Simulation summary

(101) NiRh4 surface (I4/m, no. 87), 9.4 Å film | rev-vdW-DF2 | density of states within about 0.2 eV of the Fermi level: 1.701 states/eV per atom
Cu2MoTi5 (I4/mmm, no. 139), neutral titanium on the molybdenum site (TiMo), 32-atom cell | r²SCAN (remark: doubtful: the result may have an error that comes from the set-up or the analysis) | mean outward shift of the defect site's first shell of neighbours: 0.033 Å
Y4AsSe3 (Pm-3m, no. 221) | PBEsol | density of states within about 0.4 eV of the Fermi level: 0.433 states/eV per atom
bismuth selenoiodide (P21/m, no. 11) | HSE06+D3 | volume: 36.8 Å³/atom; vs measured: BiSeI (Pnma): volume = 32.34 Å³/atom (293 K, diffraction)
Ni3InBi (P-6m2) | PBEsol | energy of formation: 0.04 eV/atom
LaAuCuGa2 (P4/nmm) | r²SCAN | density of states within about 0.2 eV of the Fermi level: 0.534 states/eV per atom
BiSnCu (F-43m, no. 216), neutral bismuth on the tin site (BiSn), 24-atom cell | HSE06 | calculated gap between filled and empty levels: 0.000 eV
CuPtSrAs2 (P4/nmm, no. 129), neutral native arsenic interstitial (As_i), 30-atom cell | LDA | density of states within about 0.4 eV of the Fermi level: 0.292 states/eV per atom
(110) RhMoTaTi surface (F-43m, no. 216), 6.6 Å film | PBEsol | density of states within about 0.2 eV of the Fermi level: 0.931 states/eV per atom
YZr3N4 (Cmmm) | HISS | density of states within about 0.4 eV of the Fermi level: 0.227 states/eV per atom
MnFeIrAl (R3m), Co substituting for Fe, 1 in 8 | MACE-MPA-0 (machine-learned potential) | substitution energy: -0.37 eV
Li2KF3 (I4/mmm, no. 139) | HSE06 | calculated smallest direct gap: 9.403 eV | hole mass (harmonic mean over directions): 2.067 m_e
(100) SnIn2AgSr surface (I4mm, no. 107), 6.9 Å film | WC (remark: doubtful) | work function: 3.81 eV
Pr2Pt2In (P4/mbm), (100) surface, 7.7 Å film | PBEsol | net moment: 0.90 μB/atom
Sc2HfLa6 (Immm, no. 71) | LAK | density of states within about 0.4 eV of the Fermi level: 1.403 states/eV per atom
(100) Ga2Au3Y surface (C2/m, no. 12), 22.9 Å film | WC | work function: 4.39 eV
W6NbTa (P4/mmm, no. 123), substitutional molybdenum on the tantalum site (MoTa), 1 in 4 | r2SCAN+SOC | density of states within about 0.4 eV of the Fermi level: 0.371 states/eV per atom
In2Ga5GeP2Sb6 (P1), far pair | MACE-MPA-0 (machine-learned potential) | interaction energy of the pair (negative for attraction): 0.002 eV
AuPd6Ba2B (R-3m, no. 166) | HISS | density of states within about 0.4 eV of the Fermi level: 0.189 states/eV per atom
antiperovskite NiFe3N | PBEsol+DMFT | largest lasting moment of a d shell in the paramagnet: 1.394 μB | largest instantaneous moment of a d shell: 2.193 μB
Na3AuO2 (P42/mnm), Mg substituting for Au, 1 in 8 | HSE06 | lattice constant a: 9.714 Å | lattice constant c: 4.573 Å | mean distance from the doped site to its 2 nearest neighbours: 1.861 Å | change in volume per atom: 0.092 %
Ag12Au4FeMn (P-1, no. 2) | r²SCAN (remark: doubtful: it includes the strain energy of another functional's geometry) | energy of mixing from MnAu2Ag6 and FeAu2Ag6 in the C2/m structure: -0.172 meV/atom
VCo8 (I4/mmm) | PBEsol (remark: doubtful) | net moment: 1.06 μB/atom
copper(I) dicyanamide (Cmcm, no. 63), substitutional iron on the copper site (FeCu), 1 in 6 | GW (G₀W₀@r2SCAN) | calculated widest gap near the Fermi level: 1.148 eV | calculated gap between filled and empty levels: 0.837 eV